Simulation summary

Crystal & Space group & Case & Functional & Remark & Result & lab value \\
\hline
PbGeZr2O6 & P4/mmm & - & PBE+U & doubtful & direction-averaged hole mass mh (harmonic mean) 1.753 mₑ & - \\
SrPbTi2O6 & I4mm & +0.75% uniaxial strain along [100] & DFT (PBE) & - & V/N 13.0 Å^3/atom & - \\
trigonal Mn₂PCl & P3m1 & - & PET-OMat-S (machine-learned potential) & not the ground state & shear modulus (VRH average) 38.03 GPa; Hill-averaged Young's modulus 94.25 GPa; C11 96.69 GPa; C12 12.31 GPa; C13 26.53 GPa; C33 293.1 GPa & - \\
MoWS₂Te₂ & - & two-dimensional crystal, ε_biax = +1% in plane & SCAN & - & ionization potential 5.29 eV & - \\
monoclinic MoTaS₄ & Cm & -0.75% biaxial strain parallel to (100) & PBE+D3(BJ) & - & density of states N(E) averaged over approximately EF ± 0.2 eV 0.455 states/eV per atom; strain energy 1.810 meV/atom; average in-plane normal stress (+ tensile, − compressive) -2.038 GPa & - \\
tetragonal Al₂LuLaO₆ & P4/mmm & fixed LaScAl₂O₆ cell & DFT (PBEsol) & - & calculated lowest direct band-gap energy E_dir 3.585 eV & - \\
rhombohedral AlInO₃ & R3m & - & DFT (PBEsol) & - & calculated band-gap energy 2.15 eV & - \\
orthorhombic SnSiO₄ & Cmmm & -1.5% biaxial strain parallel to (010) & rigid-ion Morse (force field) & - & V/N 9.8 Å^3/atom & - \\
SnGe3Se4 & - & sheet, +0.8% biaxial strain in its plane & PBE+SOC & doubtful & electron affinity (EA) 3.36 eV & - \\
EuCa9Mg5As10 & Cm & - & PBE+U & - & unit cell dimension a 21.75 Å; unit-cell edge length b 4.334 Å; cell length c 14.34 Å; cell angle beta (conventional cell) 110.1 deg & - \\
CdPb3Cu2O6 & P4mm & - & HSE06 hybrid DFT & - & total magnetic moment per atom 0.07 μB/atom & - \\
orthorhombic MoGe₂ & - & uniaxial strain ε = +3.6% along [100] & DFT (PBEsol) & - & unit cell dimension a 6.550 Å; unit-cell edge length b 3.396 Å; cell length c 8.503 Å; D_calc 8.469 g/cc; nearest-neighbor distance averaged over all atoms 2.593 Å; shortest Mo–neighbor distance in the first coordination shell 2.560 Å & MoGe2 (Pnma): a = 6.343, b = 3.451, c = 8.582 Å (diffraction, on the paper's own axes); unstrained MoGe2 (β, MoSi2 type, I4/mmm): density 8.91 g/cm³ (X-ray) \\
AgCuAs2S2 & Pmn21 & - & PBE+D3(BJ) & - & density of states N(E) averaged over approximately EF ± 0.4 eV 0.094 states/eV per atom & - \\
tetragonal ZrTi₃O₈ & P4̄m2 & - & r2SCAN meta-GGA & - & electron effective mass m* 0.91 mₑ & - \\
tetragonal Ba₄NaSb₃O & I4/mcm & - & r2SCAN meta-GGA & - & electron effective mass m* 0.50 mₑ & - \\
trigonal Mg₄SeTe₃ & P3m1 & -0.5% biaxial strain parallel to (0001) & SevenNet-l3i5 (machine-learned potential) & - & V/N 32.3 Å^3/atom & - \\